{"formula": "zincblende lithium fluoride", "sg": "F-43m, #216", "xc": "HSE06 hybrid DFT", "calculated density [g/cm^3]": 2.152, "mean nearest-neighbour distance [Å]": 1.866, "cell parameter a [Å]": 4.310, "⟨d_NN⟩ (F site, 4-fold coordination) [Å]": 1.866, "experiment": "LiF (phase not stated): density = 2.64 g/cm³ (single crystal, 4 K)"}
{"formula": "Cu₂VYTe₄", "sg": "P2/m, #10", "xc": "GGA-PBEsol", "lowest zone-centre optic mode frequency (negative when imaginary) [cm⁻¹]": 23.17}
{"formula": "ordered Sr₀.₇₅Ca₀.₂₅Cl₂", "sg": "I4/mmm, #139", "xc": "SevenNet-0 (machine-learned potential)", "incompressibility [GPa]": 36}
{"formula": "iridarsenite (iridium diarsenide)", "xc": "GGA-PBEsol", "cell volume per atom [Å3/atom]": 17, "experiment": "volume = 17.34 Å³/atom (diffraction)"}